Simulation summary

Calculations on Rb5Ti2F12 (P1) with r²SCAN+U yield a magnetisation of 0.032 T.

Calculations on Sr2MnReO6 (P21/c) with r²SCAN+U yield a magnetisation of 0.36 T and a spin polarisation at Fermi level of -100 %. As measured, it has a saturation moment per atom of 0.28 μB (double perovskite, 4.2 K, at 5 T).

Calculations on MnPuO4(OH)2 (Cm) with r²SCAN+U yield a magnetisation of 0.52 T.

Calculations on LaY2Ni9 (R-3m) with DFT (r2SCAN) yield a magnetisation of 0.11 T and a spin polarisation at Fermi level of -39 %.

With DFT (r2SCAN), we obtain for La5Ir3Al2 (I213) a magnetisation of 0.037 T and a spin polarisation at Fermi level of 7 %.

Calculations on PuTiBr6 (C2/m) with r²SCAN+U+rVV10 yield a magnetisation of 0.28 T.

With DFT (r2SCAN), we obtain for Y4Co16B3C (P-6m2) a magnetisation of 0.69 T and a spin polarisation at Fermi level of -30 %.

With r²SCAN+U+rVV10, we obtain for C6H12N2NiO6 (P21) a magnetisation of 0.10 T.

Calculations on Eu3HgO (Pm-3m) with r²SCAN+rVV10 yield a magnetisation of 2.14 T and a spin polarisation at Fermi level of 57 %.

With DFT (r2SCAN), we obtain for CoNi (C2/m) a magnetisation of 1.42 T and a spin polarisation at Fermi level of -69 %. Measurements on CoNi (alloy, Fm-3m) find a saturation moment per atom of 1.235 μB (magnetic induction).

With r²SCAN+U, we obtain for Na3Ce2(CO3)4F (P63/mmc) a magnetisation of 0.092 T.

Calculations on CoInPaS3 (Cmcm) with DFT (r2SCAN) yield a magnetisation of 0.084 T and a spin polarisation at Fermi level of -100 %.

Calculations on Yb5Ru19P12 (P-62m) with DFT (r2SCAN) yield a magnetisation of 0.062 T and a spin polarisation at Fermi level of -42 %.

Calculations on Ra2La4CuPtO10 (Cmmm) with r²SCAN+U yield a magnetisation of 0.041 T.

Calculations on ScV3Ru4 (P4/mmm) with DFT (r2SCAN) yield a magnetisation of 0.15 T and a spin polarisation at Fermi level of 57 %.

Calculations on Tl3MnHf2Se6 (C2/m) with r²SCAN+rVV10 yield a magnetisation of 0.18 T and a spin polarisation at Fermi level of -13 %.